First-principles data

Task: estimate the DFT-PBE result for In2GaAs3 (#156) (17% unlike-species pairs, P3m1 ordering).
Answer: energy of formation -0.24 eV/atom

Experimentally, KTaO3 (Pm-3m) has a formation enthalpy of -1408 kJ/mol (perovskite, powder, calorimetry).
Q: What does LAK give for potassium tantalate (#221)?
A: The energy of formation is -3.04 eV/atom.

Task: estimate the DFT-PBE result for HfZr2NbO8 (#38).
Answer: energy of formation -3.10 eV/atom

Task: estimate the DFT-PBE result for ordered Zr0.5Ti0.5Se2 (#115).
Answer: energy of formation -0.91 eV/atom

Task: estimate the PBE+U result for NiBF5 (#85).
Answer: energy of formation -2.79 eV/atom

Q: What does DFT-r2SCAN give for ordered Cs0.5Rb0.5I (#164)?
A: The energy of formation is -1.85 eV/atom.

Q: What does DFT-PBE give for SrZrSb2 (#166)?
A: The energy of formation is -0.83 eV/atom.

Task: estimate the DFT (LDA) result for Y2In3BN6 (#8) (remark: doubtful: it includes the strain energy of another functional's geometry).
Answer: energy of formation -0.64 eV/atom